[PET-OMat-S (machine-learned potential)] half-Heusler LiZnP: enthalpy of formation = -0.57 eV atom⁻¹
[DFT (PBEsol)] WRuCuAl5 [P4/mmm]: enthalpy of formation = -0.30 eV atom⁻¹
[DFT (PBEsol)] B2 RuTi [Pm-3m, #221]: enthalpy of formation = -0.76 eV atom⁻¹ [observed: formation enthalpy = -154 kJ/mol (calorimetry)]
[DFT (PBEsol)] SrSn3Te4 [Pm-3m, #221]: enthalpy of formation = -0.62 eV atom⁻¹
[r2SCAN+D3(BJ)] ordered KLiTe0.5S0.5 [Imma, #74] (remark: doubtful: it includes the strain energy of another functional's geometry): enthalpy of formation = -1.36 eV atom⁻¹
[PET-MAD-S 1.6 (machine-learned potential)] TiTaC2 [R-3m, #166]: enthalpy of formation = -0.94 eV atom⁻¹
[MACE-MPA-0 (machine-learned potential)] HfNbCN [P3m1, #156]: enthalpy of formation = -1.09 eV atom⁻¹
[DFT (PBE)] ZnSiO3 [R-3c, #167] (remark: doubtful: it includes the strain energy of another functional's geometry): enthalpy of formation = -1.87 eV atom⁻¹ [observed: ZnSiO3 (phase not stated): formation enthalpy = -306.95 kcal/mol (298 K)]
[DFT (PBEsol)] ordered Si0.5Ge0.5O2 [I4_1md, #109]: enthalpy of formation = -2.28 eV atom⁻¹
[r2SCAN meta-GGA] CaNiF3 [Pm-3m, #221]: enthalpy of formation = -2.43 eV atom⁻¹
[DFT (PBEsol)] ordered InP0.75As0.25 [I-42m, #121]: enthalpy of formation = -0.20 eV atom⁻¹
[vdW-DF-C09] hR3-CaSi2: enthalpy of formation = -0.47 eV atom⁻¹ [observed: CaSi2 (6-layer polytype, R-3m): formation enthalpy = -113.4 kJ/mol (powder, 298 K, Knudsen effusion mass spectrometry and microbalance)]
[r2SCAN meta-GGA] PdCuSn2 [P-3m1, #164]: enthalpy of formation = -0.25 eV atom⁻¹
[DFT-LDA] Hf4CN2 [I4/mmm, #139]: enthalpy of formation = -1.72 eV atom⁻¹
[PET-OMAD-S (machine-learned potential)] LiIr [P-6m2, #187]: enthalpy of formation = -0.18 eV atom⁻¹
[PET-OMat-S (machine-learned potential)] AuAg2In [P3m1, #156] (remark: doubtful: it relaxed to a cell whose proportions differ from the given one's by over 8%): enthalpy of formation = 0.00 eV atom⁻¹
[r2SCAN meta-GGA] tetragonal LaC2: enthalpy of formation = -0.41 eV atom⁻¹ [observed: formation enthalpy = -17 kcal/mol (298 K)]
[LAK] InVNAs [R3m, #160] (remark: doubtful: it includes the strain energy of another functional's geometry): enthalpy of formation = -0.18 eV atom⁻¹
[PET-OMAD-S (machine-learned potential)] Cd2HgSeTe2 [I-4m2, #119]: enthalpy of formation = -0.34 eV atom⁻¹
[MS2] CdZnSeTe [R3m] (remark: doubtful: it includes the strain energy of another functional's geometry): enthalpy of formation = -0.44 eV atom⁻¹
[DFT (PBE)] NiAs-type NiSb: enthalpy of formation = -0.27 eV atom⁻¹ [observed: formation enthalpy = -66.2 kJ/mol (NiAs type, 298 K)]
[DFT (PBEsol)] BaMg2Sb2 [P-3m1, #164]: enthalpy of formation = -0.78 eV atom⁻¹
[PET-OMAD-S (machine-learned potential)] TiTaVAl5 [P4/mmm, #123]: enthalpy of formation = -0.29 eV atom⁻¹
[r2SCAN meta-GGA] AlGa2N2P [I-4m2, #119]: enthalpy of formation = -0.73 eV atom⁻¹